Calculated properties

At the PBE level, ordered Ge$_{0.25}$Si$_{0.75}$ (space group P$\bar{4}$m2, tetragonal) shows a V/N of 21.2 Å^3/atom.

According to MACE-MPA-0 (machine-learned potential), AlAg (space group Fd$\bar{3}$m, cubic) has a V/N of 17.2 Å^3/atom. Experiment gives AlAg (R-3m) a volume of 17.18 Å³/atom (diffraction).

At the MACE-MPA-0 (machine-learned potential) level, Cd$_2$Pt (space group Fm$\bar{3}$m, cubic) shows a V/N of 22.3 Å^3/atom.

At the LDA level, SnBa$_2$Si$_2$O$_8$ (space group P4bm, tetragonal) shows a V/N of 14.6 Å^3/atom.

At the GFN1-xTB (tight binding) level, Ga$_3$PAs$_2$ (space group P3m1, trigonal) shows a V/N of 23.5 Å^3/atom.

At the PET-OMat-S (machine-learned potential) level, Al$_8$YRb (space group C2/m, monoclinic) (biaxially strained by +0.5% in the (010) plane) shows a V/N of 22.1 Å^3/atom.

According to PET-OMAD-S+D3(BJ) (machine-learned potential), ordered In$_{0.5}$Ga$_{0.5}$P (space group Pmn2$_1$, orthorhombic) has a V/N of 22.0 Å^3/atom.

At the r2SCAN level, CoTi$_3$Si$_4$ (space group Pmmm, orthorhombic) (pressure: 16 GPa) (remark: doubtful) shows a V/N of 12.3 Å^3/atom.

At the PBE level, alpha-cesium lead tribromide shows a V/N of 43.4 Å^3/atom. In experiments on CsPbBr3 (Pm-3m), the volume is 40.45 Å³/atom (diffraction).

According to AM05, AlW$_2$Nb (space group Fm$\bar{3}$m, cubic) has a V/N of 15.7 Å^3/atom.

According to MACE-MPA-0 (machine-learned potential), ordered Ge$_{0.75}$Si$_{0.25}$O$_2$ (space group Cmmm, orthorhombic) has a V/N of 9.3 Å^3/atom.

At the PET-OMat-S+D3(BJ) (machine-learned potential) level, WMo3S8 (space group Pmm2) shows a V/N of 17.5 Å^3/atom.

At the r2SCAN level, Ga$_4$ScYN$_6$ (space group Cm, monoclinic) shows a V/N of 12.8 Å^3/atom.

At the PBEsol level, CuCo (space group Pm$\bar{3}$m, cubic) shows a V/N of 10.9 Å^3/atom.

According to PET-OMat-S (machine-learned potential), GaSc$_5$Y$_2$N$_8$ (space group C222, orthorhombic) has a V/N of 12.2 Å^3/atom.

According to r2SCAN, alpha-trizinc diphosphide (space group P4$_2$/nmc, tetragonal) has a V/N of 18.3 Å^3/atom. Experiment gives it a volume of 18.59 Å³/atom (diffraction).

According to MACE-MPA-0 (machine-learned potential), InSbSe$_2$ (space group I4/mcm, tetragonal) has a V/N of 29.5 Å^3/atom.

At the RPBE level, La$_3$Si$_2$ (space group P4/mbm, tetragonal) (pressure: 4 GPa) shows a V/N of 27.1 Å^3/atom.

According to PBE, Hf$_2$Si$_2$Ge$_3$C (space group Fmm2, orthorhombic) has a V/N of 18.9 Å^3/atom.

At the EAM (force field) level, NiCoFe$_2$ (space group Pmmm, orthorhombic) shows a V/N of 11.4 Å^3/atom.

At the PBE level, scandium orthoaluminate (ScAlO$_3$) (space group Cm, monoclinic) (biaxially strained by +2% in the (100) plane) shows a V/N of 11.7 Å^3/atom. In experiments on unstrained ScAlO3 (Pnma), the volume is 9.30 Å³/atom (diffraction).

According to LDA, SnZnO2 (space group P-4m2) has a V/N of 14.1 Å^3/atom.

According to r2SCAN, Ti$_2$HfSr$_3$O$_9$ (space group P4/mmm, tetragonal) (biaxially strained by -1.6% in the (110) plane) has a V/N of 12.4 Å^3/atom.

At the PBEsol level, IrSc$_3$C$_4$ (space group Immm, orthorhombic) shows a V/N of 11.4 Å^3/atom. When IrSc3C4 (C2/m) is measured, the volume is 11.57 Å³/atom (diffraction).

At the r2SCAN level, half-Heusler CoZrSb shows a V/N of 18.6 Å^3/atom.

At the PBE level, calcium sulphate (CaSO$_4$) (space group F$\bar{4}$3m, cubic) shows a V/N of 25.8 Å^3/atom. Measurements on CaSO4 (Cmcm) find a volume of 12.76 Å³/atom (diffraction).

According to PBE, CuLa$_2$S$_4$ (space group I4/mmm, tetragonal) has a V/N of 22.2 Å^3/atom. Experimentally, CuLa2S4 (P21/c) has a volume of 21.90 Å³/atom (diffraction).

At the MACE-MPA-0 (machine-learned potential) level, CsLiTa2O6 (space group R3m) shows a V/N of 13.8 Å^3/atom.

At the PBEsol level, indium(III) nitride (InN) shows a V/N of 15.4 Å^3/atom. Experiment gives it a volume of 15.39 Å³/atom (diffraction).

At the PBEsol level, beta-germanium monotelluride shows a V/N of 25.7 Å^3/atom. In the lab, it shows a volume of 27.27 Å³/atom (diffraction).

According to PBE, ordered In$_{0.5}$Al$_{0.5}$N (space group R3m, rhombohedral) (pressure: 8 GPa) has a V/N of 12.8 Å^3/atom.

At the vdW-DF-cx level, TaInCa$_2$O$_6$ (space group P4/mmm, tetragonal) shows a V/N of 13.4 Å^3/atom.